{"compound": "Ni3Fe", "space_group": "P63/mmc", "method": "EAM (force field)", "θ_D from the mean sound velocity [K]": 555.6, "observed": "Ni3Fe (phase not stated): Debye temperature 400 K (calorimetric, approximate value, specific heat)"}
{"compound": "Na5AuAs2", "space_group": "R-3m", "method": "PBEsol", "θ_D from the mean sound velocity [K]": 188.7}
{"compound": "Pt2ZnSi2", "space_group": "C2/m", "method": "LDA", "θ_D from the mean sound velocity [K]": 313.8}
{"compound": "SrPtAl2", "space_group": "P21/m", "system": "same cell size and shape as SrFeAl2", "method": "r2SCAN", "θ_D from the mean sound velocity [K]": 286.7}
{"compound": "MgNi2Al", "space_group": "Fm-3m", "method": "MACE-MPA-0 (machine-learned potential)", "θ_D from the mean sound velocity [K]": 456.6}
{"compound": "Pb3Cd3S2Se4", "space_group": "P-3m1", "method": "r2SCAN", "θ_D from the mean sound velocity [K]": 223.2}
{"compound": "CdHg2Zn2Se5", "space_group": "R3m", "system": "R3m order with 12% unlike pairs", "method": "PET-MAD-S 1.6+D3(BJ) (machine-learned potential)", "θ_D from the mean sound velocity [K]": 186.0}
{"compound": "Heusler MnCo2Si", "space_group": "Fm-3m", "method": "PBEsol", "θ_D from the mean sound velocity [K]": 592.2, "observed": "Debye temperature 520 K (calorimetric, low-temperature specific heat)"}